Fe2Pd3Ag3 (P4mm, No. 99) / SevenNet-l3i5 (machine-learned potential) / atomic volume: 15.5 Å³/atom
Li2HN (R3m, No. 160) / r2SCAN+rVV10 / atomic volume: 8.1 Å³/atom
CuPt-ordered InGaSb2 (R3m, No. 160), under uniaxial strain of +2.4% in the [0001] direction / SevenNet-0 (machine-learned potential) / atomic volume: 33.5 Å³/atom
BaTiO3 (Amm2, No. 38), -1% (001) biaxial strain / PET-OMAD-S (machine-learned potential) / atomic volume: 12.6 Å³/atom; vs observed: unstrained BaTiO3 (Amm2): volume = 12.87 Å³/atom (diffraction)
In2PAs (P-4m2, No. 115), under uniaxial strain of +3% in the [100] direction / PBE / atomic volume: 28.2 Å³/atom
Co2PtO4 (Imma) / r2SCAN (remark: not the ground state) / atomic volume: 11.1 Å³/atom
A-type Nd2O3 / PBEsol / atomic volume: 14.5 Å³/atom; vs observed: Nd2O3 (P321): volume = 15.35 Å³/atom (diffraction)
β-LiPb (Pm-3m, No. 221) / PBE / atomic volume: 22.7 Å³/atom; vs observed: volume = 21.84 Å³/atom (diffraction)
Cd4ZnTe5 (Cm, No. 8) / Stillinger-Weber (force field) / atomic volume: 32.8 Å³/atom
AuSi2N3 (Cmc21, No. 36) / r2SCAN / atomic volume: 11.1 Å³/atom
BaPbTi2O6 (P4mm) / PBE (remark: doubtful: it relaxed to a cell whose proportions differ from the given one's by over 8%) / atomic volume: 14.0 Å³/atom
SrLaFeO4 (Cmcm, No. 63) / PW91 / atomic volume: 13.5 Å³/atom
InLiO (P4/mmm, No. 123), at a pressure of 5 GPa / PET-MAD-S 1.6 (machine-learned potential) / atomic volume: 12.5 Å³/atom
GeSiO4 (P21212, No. 18), at a pressure of 2 GPa / PET-OMAD-S (machine-learned potential) / atomic volume: 8.4 Å³/atom
Cu3Au-type PtNi3 / EAM (force field) / atomic volume: 11.4 Å³/atom
WC-type NbN (P-6m2, No. 187), at a pressure of 5 GPa / LDA / atomic volume: 10.3 Å³/atom; vs observed: NbN (P-6m2) at ambient pressure: volume = 10.44 Å³/atom (diffraction)
h-BN (P63/mmc), -1.2% uniaxial strain along [11-20] / LDA / atomic volume: 8.5 Å³/atom; vs observed: unstrained BN (P63/mmc): volume = 9.04 Å³/atom (diffraction)
Na3As-type Rb3Sb, -2.4% (0001) biaxial strain / CHGNet 0.3.0 (machine-learned potential) / atomic volume: 48.6 Å³/atom
WO3 (P-421m, No. 113) / PBE / atomic volume: 14.3 Å³/atom; vs observed: WO3 (P21/c): volume = 13.24 Å³/atom (diffraction)
Mg2CdZnO4 (P3m1, No. 156), -1% (11-20) biaxial strain / WC / atomic volume: 12.9 Å³/atom
V3WC4 (Pm-3m, No. 221) / MACE-MPA-0 (machine-learned potential) / atomic volume: 9.4 Å³/atom
VCoSi (Amm2, No. 38) / PBEsol / atomic volume: 11.4 Å³/atom; vs observed: VCoSi (Pnma): volume = 12.23 Å³/atom (293 K, diffraction)
Ba2AlTaO6 (P4/mmm, No. 123) / PET-OMat-S (machine-learned potential) / atomic volume: 13.2 Å³/atom
MoO3-II (P21/m) / r2SCAN+rVV10 / atomic volume: 12.3 Å³/atom; vs observed: MoO3 (Pnma): volume = 12.68 Å³/atom (diffraction)
BaZrIn6 (P4/mmm, No. 123), under uniaxial strain of +2% in the [001] direction / revPBE / atomic volume: 28.1 Å³/atom
Ta2WSi6 (C222) / PBE / atomic volume: 14.4 Å³/atom
hcp Cu (P63/mmc) / GFN1-xTB (tight binding) / atomic volume: 14.0 Å³/atom; vs observed: Cu (Fm-3m): volume = 11.81 Å³/atom (diffraction)
GaAlAsSb (P3m1, No. 156), under uniaxial strain of +2.4% in the [1-100] direction / PBE+D3 / atomic volume: 27.0 Å³/atom
monoclinic Cr3Se4 (C2/m, No. 12), under uniaxial strain of -1% in the [010] direction / LDA / atomic volume: 18.0 Å³/atom
Zr4Cr2C3N3 (P4mm, No. 99), spin polarisation off / SCAN / atomic volume: 11.4 Å³/atom
AsNbO4 (P-1, No. 2) / PBEsol / atomic volume: 13.4 Å³/atom
Zr2CN (R-3m, No. 166), +1% (0001) biaxial strain / PET-MAD-S 1.6 (machine-learned potential) / atomic volume: 12.8 Å³/atom